Simulation summary

| compound | space group | case | theory | remark | result | measured |
|---|---|---|---|---|---|---|
| Ruddlesden-Popper Sr2ZrO4 | I4/mmm | - | WC | doubtful | conduction-band effective mass 0.50 m0 | - |
| silver indium diselenide (AgInSe2) | R-3m | +1.6% strain applied along the [1-100] axis | optB88-vdW | - | electronic density of states near the Fermi level (within about 0.2 eV) 0.374 states/eV per atom; average v_F 4.143 10⁵ m/s; energy difference ΔE with respect to the unstrained lattice 1.098 meV/atom; tension-positive uniaxial stress 1.024 GPa | - |
| Si3C | R3m | -3% strain applied along the [0001] axis | Tersoff (force field) | without LO-TO splitting | highest-frequency Γ mode without LO–TO splitting 897 cm⁻¹ | - |
| delafossite CuRhO2 | R-3m | +0.8% strain applied along the [1-100] axis | PBEsol | - | atomic volume 12 Å³ per atom | unstrained CuRhO2 (R-3m): volume = 11.71 Å³/atom (diffraction) |
| ordered Sn0.5Si0.125Ge0.375 | P3m1 | ε_biax = -1.5% in the (0001) plane | GFN1-xTB (tight binding) | - | energy difference ΔE with respect to the unstrained lattice 3.834 meV/atom; average in-plane normal stress (+ tensile, − compressive) -1.452 GPa | - |
| ScInN2 | R-3m | - | PBE | - | compression modulus 180 GPa | - |
| Sr3Zr2TiO9 | Cmmm | applied [010]–[100] shear of +1.5% | rigid-ion Morse (force field) | - | energy difference ΔE with respect to the unstrained lattice 0.997 meV/atom; shear stress τ 1.566 GPa | - |
| YSc2InN4 | I4/mmm | +6.75% shear strain between [110] and [001] | LDA | - | calculated lowest direct band-gap energy E_dir 0.402 eV | - |
| Ta4NbC5 | I4/mmm | at 4 GPa | TPSS | - | electronic density of states near the Fermi level (within about 0.2 eV) 0.317 states/eV per atom | - |
| Sc3GaB | Pm-3m | under an applied pressure of 6 GPa | r2SCAN | - | a-axis lattice constant 4.521 Å; ρ_calc 3.872 g/cm3; average nearest-neighbor distance ⟨d_NN⟩ 2.448 Å; ⟨d⟩ from the Ga site to its 12 NNs 3.197 Å | - |
| AuMgPt4 | P-6 | - | optB88-vdW | doubtful: it includes the strain energy of another functional's geometry | heat of formation -0.3 eV/atom | - |
| SnSi3Ge4 | P-43m | +1% biaxial strain in the (001) plane | PBEsol | without LO-TO splitting | highest-frequency Γ mode without LO–TO splitting 380 cm⁻¹ | - |
| WMoSe2Te2 | P-6m2 | +2.4% biaxial strain in the (0001) plane | rev-vdW-DF2 | - | a-axis lattice constant 3.500 Å; lattice constant c 13.39 Å; ρ_calc 8.099 g/cm3; average nearest-neighbor distance ⟨d_NN⟩ 2.659 Å; minimum distance from W to its nearest neighbors 2.731 Å; maximum distance from W to its first-shell neighbors 2.731 Å | - |
| 2H-tungsten diselenide | - | under uniaxial strain of +1.6% in the [1-100] direction, other dimensions fixed | r2SCAN | - | calculated E_g 1.0 eV | unstrained WSe2 (P63/mmc): band gap = 1.2 eV (indirect) |
| ordered Ge0.5Sn2.5N4 | Pm | - | HSE06@PBE | - | calculated lowest direct band-gap energy E_dir 1.217 eV | - |
| WSSe | P3m1 | - | PBE+D3(BJ) | - | ρ_calc 8.793 g/cm3; average nearest-neighbor distance ⟨d_NN⟩ 2.462 Å; a-axis lattice constant 3.214 Å; lattice constant c 24.91 Å; ⟨d⟩ from the W site to its 6 NNs 2.471 Å | - |